DFT results

Compound & Symmetry & System & lab value & Method & Remark & Result \\
\hline
BaZnPF & P4/nmm, No. 129 & Er-on-Ba substitution & - & r2SCAN with HSE06 band edges & further charges may be stable; 4f levels left out & (+1/0) thermodynamic transition level above the valence band edge 1.21 eV; (+1/0) thermodynamic transition level below the conduction band edge 0.01 eV \\
LuZrSb & I4/mmm & (110) surface, ending in half a plane of Zr over LuSb & - & r2SCAN & - & surface formation energy 1.25 J m⁻² \\
(001)-oriented intermetallic Sr₃Zn₃Al surface & C2/m, No. 12 & outermost layer SrZn, subsurface SrZn, SrZn and Sr & - & r2SCAN & - & vacuum work function 2.69 eV \\
Ag₃AuSeS & I2₁3, No. 199 & Co-on-Ag substitution, 12b position, fractional coordinates 0.37, 0, 0.25 & - & r2SCAN with HSE06 band edges & further charges may be stable & no. of unpaired electrons for defect charge +1 3 \\
Ba₃CaRuO₆ (barium calcium ruthenium oxide) & R-3c, No. 167 & (01-12) surface plane, outermost layer O, subsurface Ba, from the bulk band edges & - & HSE06 & - & ionisation energy 4.25 eV \\
4H-carborundum & - & Mo-on-Si substitution, 2a (0, 0, 0) & - & HSE06 & - & ZPL energy for electron capture by the +1 charge state 1.94 eV; reorganization energy for electron capture by the q = +1 defect 0.34 eV; average phonon energy for electron capture in charge state +1 95 meV; lower bound on the electron–phonon coupling strength (Huang–Rhys S) for electron capture at defect charge +1 3.6; classical barrier for electron capture by multiphonon emission at a center of charge +1 1.86 eV; luminescence peak if a centre of charge +1 captures an electron radiatively 1.60 eV \\
Ag₂PdBr₅ (silver palladium bromide) & Cmcm, No. 63 & - & - & r2SCAN+rVV10 & - & formation enthalpy -0.37 eV/atom \\
alpha-Al2O3 & R-3c & P on Al's site & - & r2SCAN with HSE06 band edges & further charges may be stable & full width at half maximum of the emission band at 300 K for hole capture at charge 0 0.90 eV \\
(001)-oriented monoclinic cesium trichlorostannate surface & - & outermost layer Cl, subsurface Sn, from the bulk band edges & CsSnCl3 (Pm-3m): ionisation energy = 6.44 eV (film, UPS aligned with DFT DOS) & HSE06 & - & ionisation energy 6.53 eV \\
cubic ZnIn2S4 & Fd-3m & S on In's site & - & r2SCAN with HSE06 band edges & - & ZPL energy for electron capture by the +1 charge state 1.24 eV; reorganization energy for electron capture by the q = +1 defect 1.20 eV; average phonon energy for electron capture in charge state +1 15 meV; lower bound on the electron–phonon coupling strength (Huang–Rhys S) for electron capture at defect charge +1 80.2; classical barrier for electron capture by multiphonon emission at a center of charge +1 0.00 eV \\
(011)-oriented ZnGeAsP surface & I2₁2₁2₁, No. 24 & outermost layer half a plane of As, subsurface Zn & - & r2SCAN & - & outward relaxation of surface As atoms relative to the slab center -0.23 Å \\
antiperovskite Ca₃BiN & Pm-3m, No. 221 & O-on-N substitution & - & HSE06 & - & (+1/0) thermodynamic transition level above the valence band edge 1.05 eV; (+1/0) thermodynamic transition level below the conduction band edge 0.00 eV \\
Li4Ca2MgSi2N6 & C2/m & Eu on Ca's site & - & r2SCAN with HSE06 band edges & - & ZPL energy for electron capture by the +1 charge state 2.54 eV; reorganization energy for electron capture by the q = +1 defect 0.58 eV; average phonon energy for electron capture in charge state +1 77 meV; lower bound on the electron–phonon coupling strength (Huang–Rhys S) for electron capture at defect charge +1 7.5; classical barrier for electron capture by multiphonon emission at a center of charge +1 1.67 eV; luminescence peak if a centre of charge +1 captures an electron radiatively 1.96 eV \\
(110)-oriented Cu₂Ga₂Te₃Se surface & C2, No. 5 & outermost layer Cu, subsurface Te and Cu, from the bulk band edges & - & HSE06 & - & ionisation energy 5.13 eV \\
Cr₅B₃ (chromium boride) & I4/mcm, No. 140 & (110) surface plane, outermost layer half a plane of Cr, subsurface Cr₂B₂ and, on the other side, outermost layer half a plane of Cr, subsurface B & - & r2SCAN & - & averaged surface energy E_surf 3.94 J m⁻²; azimuthally averaged mean surface stress (tensile > 0) 3.3 N/m \\
(111)-oriented cubic strontium molybdenum trioxide surface & - & outermost layer SrO₃, subsurface Mo & - & r2SCAN & - & vacuum work function 2.71 eV \\